Relaxed structures from a DFT study of Ru on Ge's site in GeSe2 (I-42d)

They can include metastable forms and reference structures, such as a clean host or a free molecule. Learned potentials proposed many of the starting structures, and made any amorphous part.

A periodic cell (Ge15RuSe32, charge -2, net moment 2 μB), relaxed in HSE06:
48
Lattice="-11.5864 0 0 0 -11.5864 0 -5.7932 -5.7932 9.6418" pbc="T T T"
Ge -5.796 -5.711 0.04
Se -10.193 -10.151 1.018
Se -1.236 -1.303 0.997
Se -4.356 -10.03 1.112
Se -1.442 -7.28 1.115
Se -7.24 -7.208 1.184
Se -10.202 -4.458 1.275
Se -4.338 -4.333 1.271
Se -7.118 -1.391 1.257
Ge -11.608 -8.775 2.285
Ge -11.663 -2.853 2.339
Ge -5.834 -8.688 2.376
Ge -5.658 -2.768 2.502
Se -10.051 -13.045 3.44
Se -13.073 -10.177 3.51
Se -10.199 -7.327 3.544
Se -4.341 -7.279 3.549
Se -4.172 -12.964 3.593
Se -7.268 -10.11 3.613
Se -13.024 -4.163 3.681
Se -7.106 -4.232 3.686
Ge -2.866 -8.704 4.739
Ge -8.724 -8.672 4.803
Ge -8.721 -2.876 4.766
Ge -14.632 -14.555 5.142
Se -13.039 -7.154 5.795
Se -13.017 -12.837 5.922
Se -10.176 -4.383 5.855
Se -7.315 -13.021 6.017
Se -10.136 -10.128 6.019
Se -7.299 -7.186 5.976
Se -4.279 -10.024 6.078
Se -4.866 -4.949 7.019
Ge -14.406 -11.517 7.215
Ge -8.694 -11.549 7.233
Ge -8.763 -5.736 7.199
Ge -14.471 -6.138 7.405
Se -13.045 -16.06 8.342
Se -15.899 -12.981 8.343
Se -10.201 -7.242 8.337
Se -7.209 -10.133 8.415
Se -10.139 -12.938 8.474
Se -13.056 -10.068 8.523
Se -7.529 -15.915 8.557
Se -15.564 -7.513 8.953
Ru -5.599 -5.784 9.208
Ge -5.781 -11.61 9.602
Ge -11.537 -5.774 9.6

A periodic cell (Ge15RuSe32, charge -2), relaxed in DD-RSH-CAM:
48
Lattice="-11.5864 0 0 0 -11.5864 0 -5.7932 -5.7932 9.6418" pbc="T T T"
Ge -5.792 -5.732 0.047
Se -1.193 -1.241 0.862
Se -10.225 -10.16 0.996
Se -4.373 -10.019 1.137
Se -1.458 -7.246 1.144
Se -7.244 -7.214 1.19
Se -10.238 -4.454 1.3
Se -4.352 -4.343 1.285
Se -7.097 -1.387 1.268
Ge -11.612 -8.747 2.281
Ge -11.673 -2.777 2.264
Ge -5.859 -8.698 2.396
Ge -5.675 -2.789 2.51
Se -10.07 -13.028 3.444
Se -13.071 -10.187 3.47
Se -7.306 -10.107 3.627
Se -10.207 -7.311 3.56
Se -4.351 -7.309 3.571
Se -13.042 -4.117 3.61
Se -4.227 -13.006 3.675
Se -7.149 -4.233 3.671
Ge -2.85 -8.734 4.723
Ge -8.742 -8.657 4.816
Ge -8.743 -2.864 4.763
Ge -14.63 -14.593 5.132
Se -13.014 -7.185 5.757
Se -10.16 -4.369 5.885
Se -7.34 -13.01 6.01
Se -13.056 -12.906 5.994
Se -10.145 -10.113 6.036
Se -7.311 -7.187 5.984
Se -4.266 -10.036 6.07
Se -4.798 -5.022 6.941
Ge -14.429 -11.525 7.245
Ge -8.714 -11.548 7.236
Ge -8.706 -5.685 7.231
Ge -14.402 -6.201 7.401
Se -13.023 -16.085 8.327
Se -10.17 -7.205 8.329
Se -15.939 -12.966 8.361
Se -7.231 -10.13 8.406
Se -10.133 -12.95 8.485
Se -13.06 -10.095 8.543
Se -7.521 -15.899 8.647
Se -15.476 -7.537 8.945
Ru -17.065 -5.726 9.121
Ge -5.813 -11.587 9.614
Ge -11.516 -5.774 9.609

A periodic cell (Ge15RuSe32, charge -2), relaxed in DD-RSH-CAM:
48
Lattice="-11.5864 0 0 0 -11.5864 0 -5.7932 -5.7932 9.6418" pbc="T T T"
Ge -5.71 -11.573 0.004
Ge -5.791 -5.747 0.035
Se -10.204 -10.152 0.944
Se -1.206 -1.208 0.874
Se -4.359 -10.043 1.195
Se -1.459 -7.269 1.152
Se -7.231 -7.224 1.192
Se -10.275 -4.435 1.313
Se -4.352 -4.345 1.267
Se -7.098 -1.402 1.287
Ge -11.595 -8.796 2.251
Ge -11.702 -2.741 2.26
Ge -5.84 -8.686 2.422
Ge -5.701 -2.836 2.51
Se -10.081 -13.025 3.447
Se -13.083 -10.181 3.479
Se -10.207 -7.341 3.535
Se -7.292 -10.093 3.644
Se -4.347 -7.28 3.597
Se -13.05 -4.14 3.617
Se -4.288 -13.044 3.738
Se -7.176 -4.269 3.67
Ge -14.42 -8.707 4.734
Ge -8.741 -8.65 4.826
Ge -8.759 -2.875 4.756
Ge -14.599 -14.579 5.106
Se -12.979 -7.191 5.787
Se -10.183 -4.372 5.873
Se -7.345 -13.014 5.986
Se -13.066 -12.948 6.04
Se -10.151 -10.107 6.044
Se -4.265 -10.045 6.041
Se -7.326 -7.165 5.999
Se -4.679 -4.924 6.813
Ge -8.714 -11.556 7.221
Ge -8.73 -5.665 7.24
Ge -14.448 -11.511 7.251
Ge -14.385 -6.183 7.41
Se -13.006 -16.085 8.378
Se -15.931 -12.958 8.379
Se -7.235 -10.144 8.401
Se -10.159 -7.204 8.359
Se -10.131 -12.963 8.473
Se -13.051 -10.096 8.533
Se -7.522 -15.87 8.613
Se -15.476 -7.535 8.911
Ru -5.499 -5.718 9.045
Ge -5.829 -11.595 9.626
